Computed values

The (001) face of orthorhombic Sc₆Ru₅Sn (Immm) (6.8 Å film) was studied in HSE06 hybrid DFT, where its calculated band gap equals 0.00 eV. An ultrathin sheet of tetragonal FeWO₄Cl (P4/nmm) (2 layers) was studied in r²SCAN+rVV10 (remark: not the ground state), where its calculated band gap equals 1.84 eV. The (100) face of tetragonal SrAg₂GaS₄ (I4̄2m) (10.1 Å film) was studied in HISS, where its calculated band gap equals 0.00 eV. In the lab, Sr3NBi (Pm-3m) shows a band gap of 0.89 eV (powder, diffuse reflectance). hexagonal Sr₃NBi (P6₃/mmc) was studied in HSE06 hybrid DFT, where its calculated band gap equals 0.84 eV. The (001) face of monoclinic MoGaO₃ (C2/c) (7.8 Å film) was studied in HSE06 hybrid DFT (remark: not the ground state; doubtful), where its calculated band gap equals 1.36 eV. Within DFT-LDA, tetragonal PdPtSi (P4/nmm) is found to have a calculated band gap of 0.00 eV. In the lab, bulk Ca3N2 (α, anti-bixbyite, Ia-3) shows a band gap of 1.55 eV. The (11-20) surface of Ca3N2 (P-3m1) (11.5 Å film) was studied in DFT (PBEsol), where its calculated band gap equals 0.84 eV. The (110) face of monoclinic La₂Ni (C2/m) (14.0 Å film) was studied in r2SCAN meta-GGA, where its calculated band gap equals 0.00 eV. MgTaPt2 (P4/mmm) was studied in HSE06 hybrid DFT, where its calculated band gap equals 0.00 eV. Experimentally, bulk Mg2Ge (Fm-3m) has a band gap of 0.54 eV (polycrystal). The (111) face of antifluorite magnesium germanide (14.7 Å film) was studied in HSE06@PBE, where its calculated band gap equals 0.85 eV. ZnHfN2 (Fdd2) was studied in DFT-LDA, where its calculated band gap equals 2.16 eV. rhombohedral InSnTe (R3̄m) was studied in HSEsol, where its calculated band gap equals 0.18 eV. The (110) face of tetragonal Nb₃Au₂ (I4/mmm) (7.2 Å film) was studied in r²SCAN+SOC, where its calculated band gap equals 0.00 eV. Within HISS, a (001) film of FeRh2Al8 (about 11 Å thick (on the ordered crystal's own axes), with In for the outermost Al) is found to have a calculated band gap of 0.00 eV. The (010) surface of Mn2Co3Si (Cmmm) (11.9 Å film) was studied in HISS, where its calculated band gap equals 0.00 eV. Within DFT (PBEsol), the (110) face of tetragonal W₅Ir₄Ni (P4/mmm) (7.7 Å film) is found to have a calculated band gap of 0.00 eV.